rhombohedral AlH₃ in R3̄c, ε_[0001] = -1%, uniaxial by PBE → computed band gap 2.25 eV [experimental value: unstrained AlH3 (R-3c): optical gap = 3.72 eV (powder, UV-vis diffuse reflectance absorption edge)]
beta-Pb₃P₂O₈ in R3̄m by rev-vdW-DF2 → harmonic average of the effective mass of holes over crystal directions 1.753 m₀
orthorhombic Cs₂HgGeCl₆ in Amm2, ε_[001] = -0.75%, uniaxial by PET-OMAD-S (machine-learned potential) → mean atomic volume 29.2 Å^3/atom
cubic PbMoO₃ by PET-OMat-S (machine-learned potential) → mean atomic volume 13.7 Å^3/atom